r-BN, at 4.5 gigapascals; DD-r2SCANH; calculated band gap 6.06 eV [measured: BN (3-layer polytype, R3m) at ambient pressure: optical gap = 5.95 eV (8 K, micro-photoluminescence)]
Pb₂CrO₄ (I4/mmm), keeping the Ba₂CrO₄ lattice; PBEsol+SOC; magnetic moment 0.28 μB/atom
Al₅P₃Se₃ (Pmm2); PET-MAD-S 1.6 (machine-learned potential); shear modulus (Hill average) 34.27 GPa; Young's modulus (Hill average) 85.68 GPa; Poisson's ratio (Hill average) 0.250; longitudinal speed of sound in a polycrystal 5.744 km/s; transverse speed of sound in a polycrystal 3.316 km/s; elastic Debye temperature 388.2 K
Sr4N2Se (Cmcm); PBEsol (remark: without LO-TO splitting); highest zone-center phonon 432 cm-1
TiWSSe3 (P3m1); r2SCAN+rVV10; density of states within about 0.2 eV of the Fermi level 0.314 states/eV per atom
Ga3PAsSb (C2221); r2SCAN; electron effective mass 0.07 m_e
HfPbGe₂O₈ (Pmmm); r2SCAN; hole mass (harmonic mean over directions) 1.622 m_e
ordered In₀.₂Ga₀.₂Al₀.₆Sb (Imm2); r2SCAN; formation energy -0.25 eV/atom
Cd2SSe (I-42d); PET-OMat-S (machine-learned potential); mean lattice thermal conductivity at 300 K 10.18 W/(m K); lattice thermal conductivity across the c axis at 300 K 9.982 W/(m K); lattice thermal conductivity along the c axis at 300 K 10.57 W/(m K); mean lattice thermal conductivity at 300 K with a single isotope of each element 10.48 W/(m K)
zinc-blende ZnSe, -1.5% [001] uniaxial strain; SOGGA (remark: doubtful); static dielectric constant 10.1 [measured: unstrained ZnSe (zincblende, F-43m): static permittivity = 9.2]
ordered Mg₀.₅Hg₀.₅Se (R3m); PET-OMat-S (machine-learned potential); mean lattice thermal conductivity at 300 K 2.444 W/(m K); lattice thermal conductivity across the c axis at 300 K 2.788 W/(m K); lattice thermal conductivity along the c axis at 300 K 1.756 W/(m K); mean lattice thermal conductivity at 300 K with a single isotope of each element 2.482 W/(m K)
C54 TiGe2 (Fddd); HSE06; volume 15.6 Å³/atom [measured: volume = 15.97 Å³/atom (diffraction)]